r2SCAN predicts that SnPbSi₂CGe₃ (Cm, #8) has a cell volume per atom of 22.1 Å3/atom.
r2SCAN predicts that SnPb₄SeTe₄ (C2/m, #12) (uniaxial strain ∥ [001]: +2%) has an energy difference ΔE with respect to the unstrained lattice of 1.760 meV atom⁻¹ and a uniaxial stress (+ tensile, − compressive) of 0.866 GPa.
r2SCAN predicts that vacancy-ordered double perovskite rubidium hexachlorostannate (Fm3̄m, #225) (ε = +2% along [001], all other strain components zero) has a lowest Γ-point phonon frequency excluding acoustic modes (imaginary reported as negative) of 18.22 cm-1, a direction-averaged optical dielectric constant of 2.697, a polarization-averaged long-wavelength refractive index of 1.642 and an extraordinary minus ordinary refractive index of 0.000. In the lab, unstrained Rb2SnCl6 (Fm-3m) shows a refractive index of 1.658 (at 589 nm).
PBEsol gives MnGaGe (P4/nmm, #129) ((100) plane strained biaxially by -1.2%) a density of electronic states g(E) within roughly 0.2 eV on either side of the Fermi level of 0.634 states/eV per atom, an electron spin polarization in an energy window around EF of -60.36 %, a highest spin moment of any atom of 1.705 μB, an energy difference ΔE with respect to the unstrained lattice of 2.169 meV atom⁻¹ and an average of the two in-plane principal stresses (tension taken as positive) of -2.309 GPa. In the lab, unstrained MnGaGe (Cu2Sb type, P4/nmm) shows an ordered moment of 1.66 μB (for Mn, M(I) site).
HSE03 predicts that Sn₂GeSe₂S (Cm, #8) (remark: doubtful) has a harmonic average of the effective mass of holes over crystal directions of 0.179 m₀.
AM05 gives Cs₂SF₄Cl₂ (I4/m, #87) a harmonic average of the effective mass of holes over crystal directions of 4.053 m₀.
r2SCAN+SOC gives IrAl (P4/mmm, #123) a ΔEf of -1.01 eV atom⁻¹. In the lab, IrAl (Pm-3m) shows a formation enthalpy of -185 kJ/mol (give or take 0.018, by direct synthesis calorimetry).
PBEsol predicts that PbSnSSe (P2/m, #10) (remark: without LO-TO splitting) has a highest Γ-point phonon frequency of 204 cm-1.